Simulation summary

Compound & Symmetry & Case & Theory & Result & expt. \\
\hline
Cr$_{4}$Fe$_{2}$C & #227 & - & DFT (PBE) & lattice parameter along the a axis 10.59 Å & - \\
MgSnSSe & #187 & at 1.5 GPa & rev-vdW-DF2 & lattice parameter along the a axis 4.013 Å; lattice parameter c 16.67 Å; ρ 3.629 g/cm^3; mean nearest-neighbor separation 2.544 Å; distance from magnesium to the closest atom in its first coordination shell 2.327 Å; maximum distance from Mg to its first-shell neighbors 2.327 Å & - \\
10H-ZnS & - & at 4.5 GPa & DFT (PBE) & lattice parameter along the a axis 3.775 Å; lattice parameter c 30.86 Å; ρ 4.247 g/cm^3; mean nearest-neighbor separation 2.312 Å; distance from zinc to the closest atom in its first coordination shell 2.312 Å; maximum distance from Zn to its first-shell neighbors 2.317 Å & ZnS (wurtzite 10H, P63mc) at ambient pressure: a = 3.824, c = 31.2 Å; ZnS (α (hexagonal), P63mc) at ambient pressure: density = 4.09 g/cm³ (theoretical density) \\
AlB2-type HfB2 & P6/mmm & - & DFT (PBEsol) & lattice parameter along the a axis 3.128 Å; lattice parameter c 3.455 Å; ρ 11.35 g/cm^3; mean nearest-neighbor separation 2.037 Å & a = 3.141 Å (hexagonal), density = 11.2 g/cm³ (hexagonal, theoretical density) \\
Cr$_{2}$Fe$_{2}$Zr$_{2}$Si$_{5}$ & #72 & - & DFT (PBE) & lattice parameter along the a axis 7.583 Å; unit-cell parameter b 15.88 Å; lattice parameter c 4.965 Å & - \\
Ti2C & Fd-3m & - & DFT (PBEsol) & lattice parameter along the a axis 8.550 Å; ρ 4.580 g/cm^3; mean nearest-neighbor separation 2.090 Å & a = 8.6 Å (ordered carbon vacancies, 33 at.% C) \\
α-NaS & #189 & at 0.5 GPa & DFT (PBE) & lattice parameter along the a axis 7.625 Å; lattice parameter c 5.351 Å; ρ 2.035 g/cm^3; mean nearest-neighbor separation 2.514 Å; distance from sulfur to the closest atom in its first coordination shell 2.134 Å; maximum distance from S to its first-shell neighbors 2.153 Å & NaS (α, Na2O2 type, P-62m) at ambient pressure: density = 2.01 g/cm³; NaS (P-62m) at ambient pressure: a = 7.629, c = 5.394 Å (X-ray rotation and powder photographs) \\
LiHo$_{12}$Mn$_{6}$ & #204 & - & DFT (PBE) & lattice parameter along the a axis 9.699 Å & - \\
Mo$_{2}$TiN$_{3}$ & #164 & at 1.5 GPa & DFT (PBEsol) & lattice parameter along the a axis 2.951 Å; lattice parameter c 7.643 Å; ρ 8.117 g/cm^3; mean nearest-neighbor separation 2.107 Å; average Ti-site bond length (6 nearest neighbors) 2.068 Å & - \\
InF$_{3}$ & #167 & at 8 GPa & DFT (r2SCAN) & lattice parameter along the a axis 4.862 Å; lattice parameter c 14.63 Å; ρ 5.716 g/cm^3; mean nearest-neighbor separation 2.058 Å; distance from fluorine to the closest atom in its first coordination shell 2.058 Å; maximum distance from F to its first-shell neighbors 2.058 Å & InF3 (VF3 type, R-3c) at ambient pressure: a = 5.419, c = 14.43 Å; InF3 (hexagonal, R-3c) at ambient pressure: density = 4.39 g/cm³ (298 K) \\
HgMg$_{3}$S$_{4}$ & #6 & at 4.5 GPa & DFT (PBEsol) & lattice parameter along the a axis 6.390 Å; unit-cell parameter b 3.989 Å; lattice parameter c 6.817 Å; ρ 3.840 g/cm^3; mean nearest-neighbor separation 2.401 Å; average Mg-site bond length (4 nearest neighbors) 2.393 Å & - \\
PtWSe$_{4}$ & #10 & at 1 GPa & rev-vdW-DF2 & lattice parameter along the a axis 5.456 Å; unit-cell parameter b 3.533 Å; lattice parameter c 6.564 Å; ρ 9.123 g/cm^3; mean nearest-neighbor separation 2.537 Å; distance from selenium to the closest atom in its first coordination shell 2.525 Å & - \\